DFT results

Sc3AuZn2 intermetallic in No. 164 by r2SCAN meta-GGA → V/N 18.8 Å3/atom
Fe2RhIr intermetallic in No. 123 by r2SCAN meta-GGA → V/N 13.3 Å3/atom
Yb5Re2O12 in C2/m by r2SCAN meta-GGA → V/N 12.7 Å3/atom
Zr2B in R3m by r2SCAN meta-GGA → V/N 17.1 Å3/atom
Y3AgAu2 intermetallic in No. 123 by r2SCAN meta-GGA → V/N 23.3 Å3/atom
Ca2Ag7Zn intermetallic in No. 115 by r2SCAN meta-GGA → V/N 21.3 Å3/atom
Ba2LaBiO6 in R-3 by r2SCAN meta-GGA → V/N 17.1 Å3/atom
Ni2Rh intermetallic in No. 11 by r2SCAN meta-GGA → V/N 11.8 Å3/atom
Sr2RuRhGe2 (strontium ruthenium rhodium germanide) in No. 115 by r2SCAN meta-GGA → V/N 23.1 Å3/atom
YbU(BO3)2 in No. 148 by r2SCAN+U → V/N 12.5 Å3/atom
Ca5Mg2Ga2 in Cmce by r2SCAN meta-GGA → V/N 31.1 Å3/atom
K2LaNb6Cl18 (potassium lanthanum niobium chloride) in No. 148 by r2SCAN meta-GGA → V/N 24.7 Å3/atom
Rb3U4O12 in R-3m by r2SCAN+U → V/N 16.7 Å3/atom
Al3Te3I in No. 62 by r2SCAN+rVV10 → V/N 33.0 Å3/atom; vs experimental value: volume = 32.67 Å³/atom (diffraction)
Na2PtSe3 in C2/m by r2SCAN meta-GGA → V/N 22.2 Å3/atom
NaLiPaSe3 in P21/m by r2SCAN+rVV10 → V/N 24.7 Å3/atom